DFT results

Within DFT-PBEsol, BaSrGa3Al(11-20) [P3m1] (8.8 Å film) is found to have an avg. NN distance r_NN of 2.810 Å, a film thickness measured between the outermost atomic centers of 6.861 Å and a minimum nearest-neighbour distance of 2.517 Å. Within DFT-PBEsol, the (110) surface of TiRuO4 [I41md] (9.3 Å film) is found to have a density of states N(E) averaged over approximately E_F ± 0.2 eV of 0.595 states/eV per atom. The (11-20) surface of GaAlP2 [P3m1] (11.7 Å film) was studied in DFT-PBE, where its avg. NN distance r_NN equals 2.352 Å, its film thickness measured between the outermost atomic centers equals 10.06 Å and its minimum nearest-neighbour distance equals 2.310 Å. InGaAlP3(11-20) [P3m1] (7.9 Å film) was studied in DFT-PBE (remark: doubtful: it includes the strain energy of another functional's geometry), where its specific surface energy equals 0.7 J m-2. As measured, bulk HfSiO4 (amorphous) has a band gap of 6.0 eV. Within PBE0@PBE, HfSiO4(110) [F-43m] (8.7 Å film) is found to have a computed VBM–CBM gap of 3.2 eV. Within SCAN, Ti3Co3Si2Ge [P-6] (remark: doubtful: it includes the strain energy of another functional's geometry) is found to have a formation energy of -0.7 eV per atom. A neutral Cr vacancy in MnCr2O4 [I4_1md] (28-atom cell) was studied in DFT (LDA) (remark: doubtful: the moment doesn't fit the electron count, so bands are partly filled on this k-mesh), where its total spin magnetic moment of the cell equals 1.479 Bohr magnetons and its largest on-site spin moment equals 4.175 Bohr magnetons. Sn4Ge4SSe5Te2 [Pm] was studied in GLLB-SC, where its orientationally averaged effective hole mass (harmonic average) equals 0.352 m₀. Within DFT-PBE, S replacing P in Al5PAs4 [R3m] (1 in 4) is found to have a lattice parameter a of 4.031 Å, a cell length c of 48.97 Å, an average nearest-neighbor distance at the 4-coordinate dopant site of 2.485 Å and a volume change per atom of -0.130 %. Within DFT-PBE, In2GaAlAs3P [Cm] is found to have a computed VBM–CBM gap of 0.7 eV. Experiment gives HgTe (F-43m) a volume of 33.85 Å³/atom (diffraction). HgTe [F-43m] was studied in DFT-r2SCAN, where its V/N equals 36 Å^3/atom. Within MACE-MPA-0 (machine-learned potential), CoIr3 [Imm2] is found to have a mixing energy relative to Co and Ir in the P63/mmc structure of -27.91 meV/atom. ZrSiC2 [P3m1] was studied in DFT-PBEsol, where its lattice parameter a equals 3.315 Å, its cell length c equals 11.05 Å, its ρ_calc equals 4.527 g cm⁻³, its avg. NN distance r_NN equals 1.979 Å and its minimum nearest-neighbour distance equals 1.850 Å. TaMoN2 [P-3m1] was studied in WC, where its density of states N(E) averaged over approximately E_F ± 0.4 eV equals 0.357 states/eV per atom. Within DFT-PBE, BaSnHf2O6 [P4/mmm] is found to have a computed VBM–CBM gap of 3.1 eV. Ba2TiSnO6 [P4/mmm] was studied in rigid-ion Morse (force field), where its V/N equals 13 Å^3/atom.